Compound; Space group; System; Method; Remark; Volume [Å³/atom]; measured
strontium palladium oxide SrPdO3; P6322, No. 182; -; GGA-PBEsol; -; 15; -
zinc tin selenide Zn2SnSe4; I-4, No. 82; -; HSE; -; 26; -
In2GaP2Sb; I-4m2; at 2 GPa; PET-OMat-S (machine-learned potential); -; 27; -
Cr-Mn-Ni compound CrMn2Ni; P4/mmm, No. 123; -; optPBE-vdW; doubtful; 12; -
barium zinc silver germanide Ba4Zn3AgGe4; I-42m, No. 121; -; HSEsol; -; 26; -
GeSn; Pmma; -; GFN1-xTB (tight binding); -; 28; -
Cd2 O1 Te1; I-42d, No. 122; -; GGA-PBEsol; -; 23; -
orthorhombic BeSiN2; Pna21; -; r²SCAN; -; 8; volume = 8.36 Å³/atom (diffraction)
Mg2HfTiO6; R3; -0.75% uniaxial strain along [0001]; SevenNet-0 (machine-learned potential); -; 11; -
PbLaKSeTe2; Cmcm; -; GGA-PBEsol; -; 36; -
Ge1 Mg1 Se3; R-3, No. 148; -; GGA-PBEsol; -; 22; -
Ba-Cu-In compound BaCu3In; I4mm, No. 107; -; DFT-LDA; -; 20; -
cadmium manganese selenide CdMnSe2; Pmm2, No. 25; -; GGA-PBEsol; not the ground state; 26; -
Ta-Ni-Pt compound Ta6NiPt3; Amm2, No. 38; under biaxial strain of -0.75% in the (100) plane; r²SCAN; -; 16; -
Cu-Ag compound CuAg3; P-6m2, No. 187; -; EAM (force field); -; 16; -
dinickel boride; P63/mmc, No. 194; -; DFT-LDA; -; 9; Ni2B (I4/mcm): volume = 8.82 Å³/atom (diffraction)